Calculated properties

formula; symmetry; case; experimental value; theory; remark; result
WS2; P63/mmc; +2.4% biaxial strain in the (0001) plane; WS2 (single layer, P63/mmc): hole mass = 0.4 m_e (monolayer, film, 110 K, ARPES); MS2; -; hole conductivity effective mass (directional harmonic mean) 0.547 m₀
chalcopyrite cadmium silicon arsenide; -; -; -; AM05; -; min. optical phonon freq. at Γ (imag. as negative) 47.23 cm^-1
ScBN2; P4/mmm; under 6 GPa; -; SevenNet-0 (machine-learned potential); -; stiffness matrix element C44 100.0 GPa
cubic antiperovskite Ba3NAs; -; uniaxial ε_[111] = +1%, ε⊥ = 0; -; PET-OMat-S (machine-learned potential); -; "strain energy 0.698 meV atom⁻¹; uniaxial stress (tension positive) 0.676 GPa"
AlB7P8; Fmm2; -; -; r2SCAN+rVV10; doubtful; hole conductivity effective mass (directional harmonic mean) 0.495 m₀
Al4P2AsSb; Cm; -; -; GFN1-xTB (tight binding); -; volume 22 A^3/atom
HfZr2TiN4; F222; -; -; DFT-LDA; -; density of states within about 0.4 eV of the Fermi energy 0.363 states/eV per atom
Li2MnFeO4; I-4m2; +2% uniaxial strain along [110]; -; DFT (PBE); -; magnetic moment 1.0 μB per atom
La2TiN2S2; P-6m2; -; -; HSE06 hybrid DFT; -; computed min. direct gap 0.387 eV
SnSiGe2; Pmm2; -; -; r2SCAN meta-GGA; -; maximum first-shell Sn–neighbour separation r_max 2.610 Å
double perovskite Cs2NaBiBr6; -; -; -; DFT (PBEsol); -; effective mass of electrons 0.41 m₀
KCoVF6; C2/c; -; -; r2SCAN meta-GGA; -; maximum local spin moment 2.760 Bohr magnetons
IrCo; R-3m; -2.4% biaxial strain in the (0001) plane, other dimensions held; -; DFT (PBEsol); -; magnetic moment 0.0 μB per atom
WMoS4; C2/m; under 3 GPa; WMoS4 (alloy, P63/mmc) at ambient pressure: smallest direct gap = 1.85 eV (photoluminescence); HSE03; -; computed min. direct gap 1.869 eV
SbI4; Imma; -; -; PBE+D3(BJ); -; "length of lattice vector a 8.410 Å; cell parameter along the b axis 8.535 Å; c lattice constant 10.70 Å; crystal density 5.441 g/cm³; average distance from each atom to its closest neighbor 3.011 Å"
Ru2WVO8; Cmmm; -; -; DFT (PBEsol); without LO-TO splitting; highest Γ-point phonon frequency 745 cm^-1